Computed values

Within r2SCAN, cesium lead tribromide in Amm2 (remark: doubtful: it includes the strain energy of another functional's geometry) is found to have a relative energy vs. the Pnma polymorph of 7.73 meV per atom. WMo₃O₁₂ in Pm (-2.4% biaxial strain parallel to (001)) was studied in r2SCAN+rVV10, where its atomic volume equals 12.2 Å3/atom. An isolated sheet of boron phosphide was studied in RPBE, where its electron affinity χ equals 4.13 eV. LaScNb2O8 in I-4 was studied in PBE, where its atomic volume equals 12.7 Å3/atom. hexagonal close-packed yttrium was studied in PBEsol, where its DOS within ~0.2 eV of EF equals 1.945 states/eV per atom and its mean carrier speed at the Fermi energy equals 2.592 10⁵ m/s. Within LDA, P-gold monobromide is found to have an atomic volume of 25.1 Å3/atom. Experiment gives it a volume of 28.02 Å³/atom (diffraction). Within PBEsol, BaSrZr₂O₆ in Amm2 (+1% biaxial strain parallel to (001)) is found to have an atomic volume of 14.6 Å3/atom. Zn2Hg2SeTe3 in Cm was studied in PET-OMAD-S (machine-learned potential) (remark: without LO-TO splitting), where its highest-frequency Γ mode without LO–TO splitting equals 176 cm^-1. KAgCl2 in P-3m1 (on the lattice of RbAgCl2) was studied in HSE06@PBE, where its theoretical band-gap energy equals 4.04 eV. Within LDA, CdSnO₂ in P4/nmm (remark: doubtful: it includes the strain energy of another functional's geometry) is found to have an enthalpy of formation of -1.24 eV/atom. Within PET-OMat-S (machine-learned potential), TiVW₂N₂ in C222₁ (-2% biaxial strain parallel to (001)) is found to have an E_strain of 11.38 meV per atom and a direction-averaged in-plane stress σip (positive for tension) of -8.331 GPa. scandium aluminate in R3 (-1% biaxial strain parallel to (0001)) was studied in LDA (remark: doubtful: the k-points may have missed a band edge, or a crossing of bands), where its CBM effective mass equals 2.56 mₑ. Within PBE, TiPt₂NiSi₄ in Pm (+1.6% biaxial strain parallel to (010)) is found to have a DOS within ~0.2 eV of EF of 0.616 states/eV per atom, an E_strain of 3.929 meV per atom and a direction-averaged in-plane stress σip (positive for tension) of 2.610 GPa. MnCo2Pd in P4mm was studied in LDA, where its magnetic moment equals 1.82 μ_B/atom. TiMoS₃ in P2₁/m (-0.75% biaxial strain parallel to (001)) was studied in GFN1-xTB (tight binding) (remark: doubtful: it relaxed to a cell whose proportions differ from the given one's by over 8%), where its DOS within ~0.2 eV of EF equals 2.157 states/eV per atom, its E_strain equals 0.478 meV per atom and its direction-averaged in-plane stress σip (positive for tension) equals -0.603 GPa. Pt2CoIrSi8 in R3m was studied in PET-OMat-S (machine-learned potential), where its enthalpy of formation equals -0.45 eV/atom. Within r2SCAN+D3(BJ), Ga₂TeSe in R3m (-1.2% biaxial strain parallel to (0001)) is found to have a lattice parameter a of 3.874 Å, a c-axis length of 24.90 Å, a density ρ of 5.326 g/cm³, an average distance from each atom to its closest neighbor of 2.488 Å, a shortest Se–X distance (X in the first shell) of 2.497 Å and a longest center-to-vertex distance in the Se coordination polyhedron of 2.497 Å. Within RPBE, InGa₃P₄ in R3m (+2.4% strain applied along the [11̄00] axis) is found to have a harmonic mean of the directional hole effective masses of 0.209 mₑ. Mg₂YNbO₆ in Cc was studied in PBEsol, where its theoretical band-gap energy equals 3.46 eV. Within r2SCAN+D3(BJ), magnesium phosphide in Pn3̄m is found to have a minimum optical phonon frequency ω_min at the Γ point (imaginary modes negative) of 24.69 cm^-1, a mean electronic dielectric constant ε∞ of 6.906, a zero-frequency electronic refractive index (directional average) of 2.628 and a Δn (ne − no) of 0.000. InY₂AlN₄ in P3m1 (-0.5% biaxial strain parallel to (0001)) was studied in CHGNet 0.3.0 (machine-learned potential), where its E_strain equals 0.350 meV per atom and its direction-averaged in-plane stress σip (positive for tension) equals -0.725 GPa. WMoS2Se2 in P-6m2 was studied in GFN1-xTB (tight binding) (remark: doubtful: it relaxed to a cell whose proportions differ from the given one's by over 8%), where its minimum optical phonon frequency ω_min at the Γ point (imaginary modes negative) equals 24.31 cm^-1. Within PBEsol, Mg₂LaTe₃F in P6̄m2 (+0.8% biaxial strain parallel to (0001)) is found to have a static εr of 20.1. rock-salt tin(II) telluride in Fm3̄m (+1.6% strain applied along the [110] axis) was studied in r2SCAN, where its density ρ equals 6.286 g/cm³, its average distance from each atom to its closest neighbor equals 3.185 Å, its shortest Sn–X distance (X in the first shell) equals 3.185 Å, its longest center-to-vertex distance in the Sn coordination polyhedron equals 3.197 Å and its strain averaged over the two transverse directions equals -0.579 %. As measured, unstrained SnTe (cubic, Fm-3m) has a density of 6.5 g/cm³ (298 K).